Simulation summary

| compound | space group | system | functional | atomic volume [Å³ per atom] | expt. |
|---|---|---|---|---|---|
| InCd$_2$AgS$_4$ | I$\bar{4}$2m, tetragonal | -3% (001) biaxial strain | LDA | 23.4 | - |
| Nb$_2$H | C2/m, monoclinic | - | HSE06 | 12.7 | - |
| KHClI | Pm, monoclinic | external pressure of 2 GPa | PBEsol+D3(BJ) | 24.9 | - |
| BiTlNa$_2$IBr$_5$ | P1, triclinic | - | PBEsol | 34.5 | - |
| Zr4TiAg | P4/mmm | - | r2SCAN | 21.2 | - |
| GaInO$_3$ | Cmc2$_1$, orthorhombic | - | HSE06+D3(BJ) | 12.2 | GaInO3 (P63/mmc): volume = 11.42 Å³/atom (diffraction) |
| rhombohedral MoB$_2$ | - | - | HSE06 | 9.0 | MoB2 (P6/mmm): volume = 8.36 Å³/atom (diffraction) |
| AlAgO$_2$ | P6$_3$/mmc, hexagonal | -0.75% (11$\bar{2}$0) biaxial strain | CHGNet 0.3.0 (machine-learned potential) | 11.3 | unstrained AlAgO2 (P63/mmc): volume = 11.09 Å³/atom (diffraction) |
| PbAu$_5$ | R32, rhombohedral | - | MACE-MPA-0 (machine-learned potential) | 19.9 | - |
| Mo3W3Pt2 | R32 | - | EAM (force field) | 16.3 | - |
| MgCaPCl | R$\bar{3}$m, rhombohedral | - | r2SCAN+D3(BJ) | 23.4 | - |
| SnCs$_2$I$_3$Br | I4mm, tetragonal | - | r2SCAN | 51.8 | - |